TiNb<sub>2</sub>In in P4<sub>2</sub>/mmc
functional: AM05
electronic density of states near the Fermi level (within about 0.2 eV): 1.456 states/eV per atom

Nb<sub>4</sub>InAlC<sub>2</sub> in P-6m2, lattice fixed to that of V<sub>4</sub>InAlC<sub>2</sub>
functional: DFT (LDA)
calculated band-gap energy: 0.00 eV

cubic CaSiO<sub>3</sub> perovskite, at p = 9 GPa
functional: N12
calculated band-gap energy: 5.02 eV

TaIrGe in P-43m
functional: DFT (PBEsol)
B<sub>0</sub>: 173 GPa

inverse Heusler Fe<sub>2</sub>CoSi, +3% (001) biaxial strain
functional: HSE12s
remark: doubtful: the run may have ended in a false, metastable or unconverged electronic or spin state
electronic density of states near the Fermi level (within about 0.2 eV): 0.403 states/eV per atom
spin polarization near E<sub>F</sub>: -52.17 %
maximum site-projected spin moment: 3.202 μB

Mn<sub>3</sub>Pb in Pm-3m
functional: PET-OMat-S (machine-learned potential)
remark: not the ground state
B<sub>0</sub>: 37 GPa

Nb<sub>2</sub>CoSi<sub>3</sub> in Cmmm
functional: PET-OMat-S (machine-learned potential)
V/N: 14.4 Å³/atom

CaRuFeP<sub>2</sub> in I-4m2
functional: DFT (PBEsol)
remark: without LO-TO splitting
highest phonon wavenumber at q = 0 (without LO–TO splitting): 427 cm-1

In<sub>2</sub>Ge<sub>2</sub>S<sub>7</sub> in Fd-3m, at p = 6 GPa
functional: DFT (r2SCAN)
V/N: 19.3 Å³/atom

BaIrCu2 in R-3m, on the lattice of BaNiCu2
functional: r2SCAN+rVV10
electronic density of states near the Fermi level (within about 0.2 eV): 0.536 states/eV per atom
average v<sub>F</sub>: 4.128 10⁵ m/s

LaPdCuZn in R3m, -0.5% (0001) biaxial strain
functional: WC
electronic density of states near the Fermi level (within about 0.2 eV): 0.621 states/eV per atom
average v<sub>F</sub>: 4.872 10⁵ m/s

Ag3Zn in Fm-3m, on the lattice of Li3Zn
functional: hybrid DFT (HSE06)
electronic density of states near the Fermi level (within about 0.2 eV): 0.236 states/eV per atom
average v<sub>F</sub>: 15.84 10⁵ m/s

GaAlTe3 in Cmc21
functional: MACE-MPA-0+D3(BJ) (machine-learned potential)
lowest ω<sub>opt</sub>(Γ) (< 0 if imaginary): 36.15 cm-1

Ca<sub>2</sub>NiN<sub>2</sub> in I4/mmm, +2.4% [001]/[110] shear strain
functional: DFT (PBEsol)
remark: doubtful: it relaxed to a cell whose proportions differ from the given one's by over 8%
maximum site-projected spin moment: 0.912 μB
strain energy: 0.982 meV per atom
σ<sub>shear</sub>: 0.886 GPa

Pd<sub>2</sub>TeSeO<sub>6</sub> in Cm, [010] axis strained uniaxially by -1%
functional: rev-vdW-DF2
calculated band-gap energy: 0.82 eV

Pb<sub>5</sub>CdSeTe<sub>5</sub> in P3m1
functional: DFT (PBEsol)
electron effective mass: 0.16 m_0

CaPdO<sub>3</sub> in P6<sub>3</sub>/mmc, at p = 12 GPa
functional: hybrid DFT (HSE06)
calculated band-gap energy: 2.99 eV

Ga2Se2S in R3m
functional: rev-vdW-DF2
remark: doubtful: the cells may differ in a second way, such as a distortion that only some of them made, so their differences needn't come from the stated change
elastic modulus C<sub>13</sub>: 15.01 GPa
elastic modulus C<sub>33</sub>: 44.81 GPa
elastic modulus C<sub>44</sub>: 10.73 GPa

α-KrF<sub>2</sub> in I4/mmm, at p = 1 GPa
functional: vdW-DF2
remark: doubtful
hole conductivity effective mass (directional harmonic mean): 3.648 m_0

Cs<sub>2</sub>TcF<sub>6</sub> in P-3m1
functional: PET-MAD-S 1.6 (machine-learned potential)
V/N: 18.6 Å³/atom
lab value: volume 18.66 Å³/atom (200 K, diffraction)

Ti<sub>2</sub>TaNbCo<sub>4</sub>Al<sub>4</sub> in Cm
functional: vdW-DF2
electronic density of states near the Fermi level (within about 0.4 eV): 0.779 states/eV per atom

RhN<sub>2</sub> in Pnnm
functional: PET-OMat-S (machine-learned potential)
V/N: 9.3 Å³/atom

LaLuAsBi in R3m, +3% (0001) biaxial strain
functional: r2SCAN+D4
electronic density of states near the Fermi level (within about 0.2 eV): 0.106 states/eV per atom

C<sub>6</sub>H<sub>8</sub>N<sub>2</sub> in P2<sub>1</sub>/c, at p = 3 GPa
functional: DFT (LDA)
calculated minimum direct band gap: 2.295 eV

α-ThSi2-type LaSi<sub>2</sub>
functional: optB88-vdW+SOC
electronic density of states near the Fermi level (within about 0.2 eV): 0.521 states/eV per atom

HgMnBr<sub>6</sub> in C2/m
functional: DFT (LDA)
remark: doubtful: it includes the strain energy of another functional's geometry
formation energy per atom: -0.70 eV per atom

TiSiC<sub>2</sub> in P-4m2
functional: DFT (r2SCAN)
formation energy per atom: -0.19 eV per atom

CsOsBr6 in R-3m, at 4 GPa
functional: DFT (PBEsol)
remark: doubtful
V/N: 28.7 Å³/atom

ZrVN<sub>2</sub> in P3m1, -1% (0001) biaxial strain
functional: DFT (r2SCAN)
relative change in the (0001) interplanar spacing: 0.859 %

MgCd<sub>6</sub>ZnS<sub>8</sub> in P-42m, at p = 2 GPa
functional: PET-OMat-S (machine-learned potential)
V/N: 24.1 Å³/atom

Cs<sub>3</sub>K<sub>2</sub>AgSb<sub>2</sub> in R-3m, -2.4% (10-10) biaxial strain
functional: sX-LDA
calculated minimum direct band gap: 1.482 eV

AlBiTe in Pnma
functional: DFT (r2SCAN)
remark: doubtful: it includes the strain energy of another functional's geometry
formation energy per atom: -0.29 eV per atom